Calculated properties

MgPtTiO4 (Imma), -1% uniaxial strain along [001] / GGA-PBEsol / unit-cell parameter a 5.722 Å / unit-cell edge length b 5.930 Å / c lattice constant 9.750 Å / D_calc 6.652 g/cm3 / average nearest-neighbor distance 1.990 Å / minimum first-shell distance around Mg 1.995 Å
Sc2GaAlN4 (P3m1), +1.6% biaxial strain in the (0001) plane / GGA-PBEsol / unit-cell parameter a 3.370 Å / c lattice constant 20.64 Å / D_calc 3.971 g/cm3 / average nearest-neighbor distance 1.980 Å / minimum first-shell distance around N 1.871 Å / maximum distance from N to its first-shell neighbors 2.131 Å
orthorhombic NiSi (Pnma), at 5 GPa / GGA-PBEsol / unit-cell parameter a 5.067 Å / unit-cell edge length b 3.341 Å / c lattice constant 5.434 Å / D_calc 6.267 g/cm3 / average nearest-neighbor distance 2.250 Å / minimum first-shell distance around Si 2.250 Å [lab value: NiSi (Pnma) at ambient pressure: density = 5.99 g/cm³; NiSi (orthorhombic Pnma): a = 5.186, b = 3.331 Å (Pnma setting, powder XRD, on the paper's own axes)]
VPtTe4 (P2/m) / GGA-PBEsol / unit-cell parameter a 5.676 Å / unit-cell edge length b 3.824 Å / c lattice constant 6.841 Å / D_calc 8.460 g/cm3 / average nearest-neighbor distance 2.682 Å / β (conventional cell) 91.02 degrees
Hf2NbTi5Si8 (Pmm2), +2.4% biaxial strain in the (010) plane / r²SCAN / unit-cell parameter a 3.720 Å / unit-cell edge length b 7.290 Å / c lattice constant 9.422 Å / D_calc 5.940 g/cm3 / average nearest-neighbor distance 2.596 Å / minimum first-shell distance around Nb 2.653 Å
NbNiP (Pnma) / GGA-PBE / unit-cell parameter a 6.141 Å / unit-cell edge length b 3.602 Å / c lattice constant 7.114 Å
Al2Cu (I4/mmm), at 3 GPa / GGA-PBEsol / unit-cell parameter a 2.738 Å / c lattice constant 11.12 Å / D_calc 4.680 g/cm3 / average nearest-neighbor distance 2.588 Å / minimum first-shell distance around Al 2.588 Å / maximum distance from Al to its first-shell neighbors 2.875 Å [lab value: Al2Cu (θ', I4/mmm) at ambient pressure: a = 4.04, c = 5.8 Å; Al2Cu (C16, I4/mcm) at ambient pressure: density = 4.357 g/cm³]
Sb4OSe4Te (Cm) / PBE+D3(BJ) / unit-cell parameter a 19.73 Å / unit-cell edge length b 3.968 Å / c lattice constant 6.807 Å / D_calc 5.957 g/cm3 / average nearest-neighbor distance 2.639 Å / β (conventional cell) 97.97 degrees
TiW2Ta2 (Cm), -3.6% uniaxial strain along [001] / GGA-PBE / unit-cell parameter a 13.50 Å / unit-cell edge length b 4.624 Å / c lattice constant 2.712 Å / D_calc 15.37 g/cm3 / average nearest-neighbor distance 2.712 Å / minimum first-shell distance around W 2.712 Å
WMoGe2Si2 (Cm), +1% biaxial strain in the (001) plane / GGA-PBEsol / unit-cell parameter a 8.086 Å / unit-cell edge length b 4.647 Å / c lattice constant 9.169 Å / D_calc 9.276 g/cm3 / average nearest-neighbor distance 2.620 Å / minimum first-shell distance around W 2.585 Å
ZrNbFe4 (P-3m1) / GGA-PBE / unit-cell parameter a 4.891 Å / c lattice constant 8.001 Å
RbSrCoO3 (Cmce) / PBE+U / unit-cell parameter a 5.766 Å / unit-cell edge length b 11.43 Å / c lattice constant 12.39 Å